{"compound": "Mg₄GeS₅", "space_group": "I4", "method": "HISS", "average volume per atom [Å3/atom]": 18.1}
{"compound": "SrAgGa2Sn", "space_group": "Imm2", "method": "HISS", "calculated electronic band gap [eV]": 0.00}
{"compound": "Ca₄MgSe₅", "space_group": "R3̄m", "method": "DFT-LDA", "calculated electronic band gap [eV]": 1.95}
{"compound": "IrAl2", "space_group": "Immm", "method": "DFT-LDA", "remark": "without LO-TO splitting", "maximum zone-center phonon frequency (no LO-TO splitting) [1/cm]": 451}
{"compound": "PtPd₂", "space_group": "I4/mmm", "method": "r2SCAN meta-GGA", "average volume per atom [Å3/atom]": 15.1}
{"compound": "NbO", "space_group": "Pm-3m", "system": "+0.5% uniaxial strain along [111]", "method": "OFR2", "average volume per atom [Å3/atom]": 12.4, "experiment": "unstrained NbO (Pm-3m): volume 12.44 Å³/atom (diffraction)"}
{"compound": "NaTlCaS₂", "space_group": "C2/m", "method": "GW (G₀W₀@HSE06)", "calculated electronic band gap [eV]": 3.17}
{"compound": "Zr5Mo", "space_group": "C2/m", "system": "+2.4% biaxial strain in the (001) plane, other dimensions held", "method": "DFT (PBEsol)", "lowest zone-center optical phonon frequency (negative if imaginary) [1/cm]": -27.02}